Compound; Symmetry; Case; Method; Remark; Result; observed
Zr2AlSi2; Immm; -; DFT (PBEsol); -; calculated band gap 0.00 eV; -
Co3CsO6(010); C2/m, #12; 8.4 Å thick film; r2SCAN meta-GGA; -; magnetic moment 0.40 μB per atom; -
HfTeHI; R3m, #160; -; DFT-LDA; -; electron effective mass 0.51 electron masses; -
Al2NiTi; -; thin film exposing the (001) face, ca. 12 Å thick, in the ordered crystal's own setting; DFT (PBEsol); -; work function 4.07 eV; -
TiHf2O6(001); P4_2/mnm, #136; 14.0 Å thick film; HLE17; -; electron affinity 3.42 eV; -
Zn3Se2Te; I-4m2, #119; -; HSE06 hybrid DFT; -; calculated band gap 1.98 eV; -
RuTa2N3(10-10); P-62m, #189; 8.9 Å thick film; HSE12; -; calculated band gap 0.00 eV; -
Hf2Ni9Sn; P4/mmm; neutral Ni vacancy (site 3 of 4), 48-atom cell, from the pure elements; SevenNet-0 (machine-learned potential); -; formation energy 1.49 eV; -
α-SnO; P4/nmm; sheet, 3 layers; r²SCAN+rVV10; -; ionization energy 4.44 eV; SnO (P4/nmm): ionisation energy 4.65 eV (film, p-type, measured in air, photoelectron spectroscopy in air)
SnSi2Ge3(110); Cmc2_1, #36; hydrogen-terminated film, 7.9 Å thick; WC; -; calculated band gap 1.39 eV; -
Ga3PtSr(100); Cmcm, #63; 12.6 Å thick film; GAM; -; work function 3.69 eV; -
SrSeV2O8; C2/m, #12; -; SCAN+rVV10; -; volume 14.2 Å³ per atom; -
SnPd2P; Pnma, #62; arsenic-on-phosphorus substitution (AsP), 1/8 substitution; r2SCAN meta-GGA; -; substitution energy 0.05 eV; -
InCdSbS(11-20); R3m, #160; 11.0 Å thick film; HSEsol; -; calculated band gap 1.41 eV; -
SnAg5(010); C2/m, #12; 8.8 Å thick film; r2SCAN meta-GGA; -; density of states within about 0.2 eV of the Fermi level 0.238 states/eV per atom; -
Fe6Co3Pt4Ni3; Cmmm; Ag substituting for Co (next to 8 Fe and 4 Pt), 1 in 6; SevenNet-l3i5 (machine-learned potential); -; substitution energy 0.35 eV; -
HfZrN2; P-6m2; C substituting for N, 12.5% C; r2SCAN meta-GGA; -; "lattice constant a 3.177 Å; lattice constant c 5.471 Å; mean distance from the doped site to its 6 nearest neighbours 2.276 Å; change in volume per atom 1.026 %"; -
Fe4Pt; I4/m; Ga substituting for Pt, 1 in 5; BEEF-vdW; -; "density of states within about 0.4 eV of the Fermi level 0.725 states/eV per atom; spin polarisation near the Fermi level -47.02 %; net spin moment of the cell 54.32 μB; largest spin moment on one atom 2.694 μB"; -
Ge7Si7C2; P1; -; BEEF-vdW; -; calculated gap between filled and empty levels 0.000 eV; -
MoHfSi4(101); P4/mmm, #123; 12.0 Å thick film; mBEEF; doubtful: it includes the strain energy of another functional's geometry; surface energy 1.86 J/m²; -
Y3PBi2; P-3m1, #164; -; r2SCAN meta-GGA; doubtful: it includes the strain energy of another functional's geometry; formation energy -1.33 eV per atom; -
Al4Ru5Cr(110); P4/mmm, #123; 6.3 Å thick film; r²SCAN+rVV10; doubtful; magnetic moment 0.11 μB per atom; -
In7As2Sb5; C2/m, #12; silicon-on-arsenic substitution (SiAs), 1/6 substitution; HSE06 hybrid DFT; -; density of states within about 0.4 eV of the Fermi level 0.453 states/eV per atom; -
layered hexagonal MoMgN2; -; -; DFT (PBEsol); -; volume 9.6 Å³ per atom; volume 9.68 Å³/atom (298 K, diffraction)
Al4GaIr5; P4/mmm, #123; neutral gallium-on-iridium antisite (GaIr) (site 1 of 3), supercell size: 40 atoms; r2SCAN meta-GGA; -; density of states within about 0.4 eV of the Fermi level 0.350 states/eV per atom; -
HfNb2TiO8; Imm2; (100) surface, 10.1 Å film; HISS; doubtful: it includes the strain energy of another functional's geometry; surface energy 0.74 J/m²; -
Ag2S; P212121; -; SOGGA; doubtful: it includes the strain energy of another functional's geometry; formation energy -0.01 eV per atom; Ag2S (α): formation enthalpy -32.59 kJ/mol, or -0.1126 eV/atom (298.15 K)
Au3Pd3Mg(0001); P6_3/m, #176; 9.3 Å thick film; r2SCAN meta-GGA; -; surface energy 1.09 J/m²; -
RuNb5; P4/mmm, #123; neutral vacant niobium site (VNb) (site 1 of 3), 24-atom supercell, Nb-rich conditions; DFT (PBEsol); -; formation energy 3.34 eV; -
MnZnAsO; P4mm, #99; -; HSE12s; -; largest spin moment on one atom 4.139 μB; -
InPd4Sc2Y; R-3m, #166; -; DFT (PBEsol); -; density of states within about 0.4 eV of the Fermi level 0.592 states/eV per atom; -
MoTiW2S8; P3m1, #156; vanadium-on-molybdenum substitution, 1/4 substitution; r²SCAN+D3(BJ); -; substitution energy 0.04 eV; -